Simulation summary

| Crystal | Space group | System | observed | Theory | Remark | Result |
|---|---|---|---|---|---|---|
| HfTiSn3S5Se5 | P3m1 | -2.25% biaxial strain in the (0001) plane | - | PBE+D3(BJ) | - | energy difference ΔE with respect to the unstrained lattice 10.99 meV per atom; average in-plane normal stress (+ tensile, − compressive) -3.424 GPa |
| HP3-silicon(IV) sulfide | - | - | - | LDA | - | computed bandgap energy 2.63 eV |
| Ti3TaNb4Ru8 | P4mm | +1% biaxial strain in the (100) plane, other dimensions held | - | r2SCAN | - | density of states N(E) averaged over approximately EF ± 0.4 eV 0.716 states/eV per atom; average in-plane normal stress (+ tensile, − compressive) 5.405 GPa |
| hafnium zirconate | Pc | biaxially strained by +1.5% in the (100) plane | - | PBE | - | longest O–neighbour distance in the first coordination sphere 2.339 Å; out-of-plane strain normal to (100) -1.083 % |
| InGaN2 | P4/mmm | - | - | PW91 | doubtful | density of states N(E) averaged over approximately EF ± 0.2 eV 0.122 states/eV per atom |
| ilmenite-type lithium metaniobate | - | - | LiNbO3 (R3c): band gap 4.0 eV (approximate value) | HSE06@PBE | - | computed bandgap energy 5.88 eV |
| CuInO | C2/c | under 2.5 GPa | - | LDA | doubtful: the average over energy may be far from the value at the Fermi level itself, and can even change the other way | density of states N(E) averaged over approximately EF ± 0.4 eV 0.211 states/eV per atom |
| Ti2CO2 | I-4m2 | under 12 GPa | - | PBE | - | average volume per atom 11.4 Å³/atom |
| BP | - | sheet | - | PBE | - | ionization potential (IP) 5.23 eV |
| TiHfSrBaO6 | Pmmm | - | - | HSE03 | - | computed bandgap energy 3.68 eV |
| VCrCl6 | - | sheet, -0.5% uniaxial strain in its plane, at right angles to a shortest lattice vector | - | PBE | - | magnetic moment 0.62 Bohr magnetons per atom |
| MoHfN2 | Imm2 | - | - | PBE | - | average volume per atom 11.0 Å³/atom |
| PbK2GeO4 | C2 | - | - | LDA | - | electron effective mass m* 1.23 m_e |
| In2Zn3S6 | P3m1 | biaxially strained by +2.4% in the (0001) plane | unstrained In2Zn3S6 (P3m1): volume 22.29 Å³/atom (diffraction) | PBE+D3(BJ) | - | average volume per atom 21.9 Å³/atom |
| BaMnO3 | P63mc | spins alternating (10-10) planes | - | PBE | - | magnetic moment 0.00 Bohr magnetons per atom |
| Ti2Zr3HfN6 | Cm | biaxially strained by -1% in the (001) plane | - | PBEsol | - | a-axis length 10.29 Å; lattice parameter b 3.112 Å; c-axis lattice parameter 8.903 Å; ρ 8.094 g/cc; avg. NN distance rNN 2.172 Å; shortest Ti–neighbor distance in the first coordination shell 2.123 Å |